DFT results

| formula | space group | theory | longitudinal sound speed c<sub>l</sub> [km/s] | transverse sound velocity [km/s] | Debye temperature [K] | experiment |
|---|---|---|---|---|---|---|
| rock-salt zirconium(IV) carbide | Fm-3m | vdW-DF2 | 7.97 | 4.86 | 667 | longitudinal speed of sound = 8.24 km/s (298 K), Debye temperature = 700 K (from elastic constants, per gram-atom basis, average or preferred value) |
| Magnéli phase tetravanadium heptoxide | - | optB88-vdW | 8.30 | 4.31 | 662 | Debye temperature = 729 K |
| trinickel tellurate | R3 | rev-vdW-DF2 | 6.56 | 3.39 | 516 | - |
| beta-dimagnesium silicide | - | vdW-DF2 | 7.44 | 4.72 | 552 | Debye temperature = 398 K |
| rock-salt rubidium fluoride | Fm-3m | MS2 | 3.52 | 1.93 | 225 | longitudinal speed of sound = 3.42 km/s (rock salt, polycrystal), transverse speed of sound = 1.828 km/s (rock salt, 295 K, Hill average of single-crystal constants, ultrasonic pulse), Debye temperature = 222 K (rocksalt, from elastic constants, zero-temperature value from experimental elastic constants) |
| Tl2Ba2CaCu2O8 | I4/mmm | vdW-DF2 | 4.46 | 2.46 | 322 | Debye temperature = 260 K (calorimetric) |
| tetraboron carbide | Cm | DFT (PBEsol) | 14.1 | 8.77 | 1485 | B4C (R-3m): longitudinal speed of sound = 14.04 km/s (polycrystal, ultrasonic), transverse speed of sound = 8.7 km/s (ceramic); B4C (rhombohedral, R-3m): Debye temperature = 1300 K |
| TlGaTe2 | I4/mcm | AM05 | 2.42 | 1.40 | 146 | Debye temperature = 155 K (TlSe type) |